Si5GeN8 in Cc, +6.75% shear strain between [001] and [010] by r²SCAN => calculated smallest direct gap 4.650 eV
H3AlO3 in P212121, +2% biaxial strain in the (001) plane, other dimensions held by GGA-PBE => calculated smallest direct gap 5.435 eV
BiCl3I3Sb in P3 by GW (G₀W₀@PBE) => calculated smallest direct gap 3.164 eV
AlBInN3 in P2_1 by GGA-PBE => calculated smallest direct gap 2.485 eV
Mg3CdO4 in C2/m, on the lattice of Mg3ZnO4 by PBE+D3(BJ) => calculated smallest direct gap 3.260 eV
alpha-sodium trioxovanadate(V), biaxially strained by +1% in the (100) plane by r²SCAN => calculated smallest direct gap 3.672 eV [experimental value: unstrained NaVO3 (C2/c): band gap = 3.1 eV (powder, 295 K, diffuse reflectance)]
KMgN2Sc in P-4m2 by PBE0+D3(BJ)-ATM => calculated smallest direct gap 4.192 eV
CdSeO4 in F-43m, at 1.5 GPa by PBE0 => calculated smallest direct gap 4.828 eV
tetragonal PbTiO3 in P4mm, +0.75% biaxial strain in the (100) plane by PBE0 => calculated smallest direct gap 4.349 eV
AsBrSn in P3m1 by r²SCAN => calculated smallest direct gap 1.127 eV
matlockite-type yttrium oxide chloride, biaxially strained by +4.5% in the (110) plane by HSE06@PBE => calculated smallest direct gap 6.320 eV
AlAs3In3P in P3m1 by HSE03 => calculated smallest direct gap 0.922 eV
Ag4SSe in Amm2 by LDA => calculated smallest direct gap 0.579 eV
4H-zinc(II) sulfide, +3.6% biaxial (0001) strain at constant perpendicular cell length by GGA-PBE => calculated smallest direct gap 1.686 eV [experimental value: unstrained ZnS (4H, P63mc): band gap = 3.85 eV]
zinc-blende InP in F-43m by HSE06@PBE => calculated smallest direct gap 1.377 eV [experimental value: band gap = 1.35 eV (sphalerite, at Γ)]
Br8CdZn3, 2D form by revTPSS => calculated smallest direct gap 3.755 eV